Calculated properties

DFT (PBEsol) predicts that NiIn2O4 (I4/mmm) (remark: doubtful) has a V/N of 11 Å³/atom.
PET-OMat-S (machine-learned potential) gives MgCd3Te4 (Cm) (Cm order with 46% unlike pairs) a V/N of 36 Å³/atom.
DFT (PBEsol) predicts that VTi3Si4 (Pmmm) (+1% biaxial strain in the (001) plane) has a V/N of 14 Å³/atom.
PET-OMAD-S (machine-learned potential) gives LiTl2InF6 (Fm-3m) (+2% uniaxial strain along [001]) a V/N of 15 Å³/atom.
WC gives GaAlO3 (R3c) (+1.6% biaxial strain in the (0001) plane) a V/N of 9 Å³/atom.
SevenNet-l3i5 (machine-learned potential) gives GeSiCSn (Pmn2_1) (-3% uniaxial strain along [100]) a V/N of 17 Å³/atom.
DFT (PBEsol) predicts that ordered Sn1.5Si1.5N4 (C2) has a V/N of 12 Å³/atom.
rev-vdW-DF2 gives Cr4OSe3Cl4 (Pmm2) a V/N of 20 Å³/atom.
DFT-LDA gives Pb6S5Se (C2/m) (at 2 GPa) a V/N of 24 Å³/atom.
MACE-MPA-0 (machine-learned potential) gives HfCo6Ge6 (P6/mmm) a V/N of 13 Å³/atom.
SevenNet-0 (machine-learned potential) gives InGaSn2O6 (R3) a V/N of 13 Å³/atom.
MACE-MPA-0 (machine-learned potential) predicts that RuTa2NbO8 (Cmmm) has a V/N of 12 Å³/atom.
DFT-LDA gives HgZn6O7 (C2/m) a V/N of 10 Å³/atom.
SevenNet-l3i5 (machine-learned potential) gives Be2ZnBr6 (C222) a V/N of 36 Å³/atom.
DFT-LDA predicts that Sn2AsF (Pmn2_1) has a V/N of 24 Å³/atom.
DFT-LDA gives gallium antimonide (GaSb) (Cmcm) (at 2 GPa) a V/N of 22 Å³/atom.
PET-OMat-S (machine-learned potential) gives SnSi7C4Ge4 (P3m1) a V/N of 16 Å³/atom.
MACE-MPA-0 (machine-learned potential) gives cubic GeTe (Fm-3m) (-1.5% biaxial strain in the (001) plane) a V/N of 26 Å³/atom. Experiment gives unstrained GeTe (Fm-3m) a volume of 27.16 Å³/atom (diffraction).
PET-OMAD-S (machine-learned potential) predicts that PdAu (R-3m) (-1.2% uniaxial strain along [1-100]) has a V/N of 16 Å³/atom.
Tersoff (force field) predicts that 33R-silicon carbide (+0.5% uniaxial strain along [1-100]) has a V/N of 10 Å³/atom. Experiment gives unstrained SiC (P3m1) a volume of 10.34 Å³/atom (diffraction).
DFT (PBEsol) gives Co2NiAgAl4 (Pmmm) (-1% uniaxial strain along [100]) a V/N of 12 Å³/atom.
PET-OMat-S (machine-learned potential) predicts that Mg2Pt (P6_222) has a V/N of 19 Å³/atom.
PET-OMAD-S (machine-learned potential) gives TaOsHgZn (P4mm) (at 8 GPa) a V/N of 15 Å³/atom.
DFT (PBEsol) gives Ti5TaAl2C4 (P3m1) (+1.2% biaxial strain in the (0001) plane) a V/N of 13 Å³/atom.
PET-MAD-S 1.6 (machine-learned potential) predicts that ordered Mo0.5W0.5 (Cmmm) has a V/N of 16 Å³/atom.
DFT (PBEsol) predicts that HfSnO4 (Pmmm) has a V/N of 12 Å³/atom.
PET-OMAD-S (machine-learned potential) predicts that ordered Ta0.5Nb0.5Sb (P1) (Cm order) has a V/N of 21 Å³/atom.
DFT (PBEsol) predicts that NbW3 (Fm-3m) has a V/N of 16 Å³/atom.
PET-OMat-S+D3(BJ) (machine-learned potential) gives zinc-blende ZnTe (at 4 GPa) a V/N of 26 Å³/atom. Experimentally, ZnTe (F-43m) at ambient pressure has a volume of 28.08 Å³/atom (diffraction).
WC predicts that CaPbF4 (R-3m) has a V/N of 15 Å³/atom.
DFT (PBE) gives MgHg2SeTe2 (P3m1) a V/N of 34 Å³/atom.
rSCAN gives NaO3Cl (P2_1/m) a V/N of 13 Å³/atom. In the lab, NaO3Cl (P21/c) shows a volume of 14.67 Å³/atom (diffraction).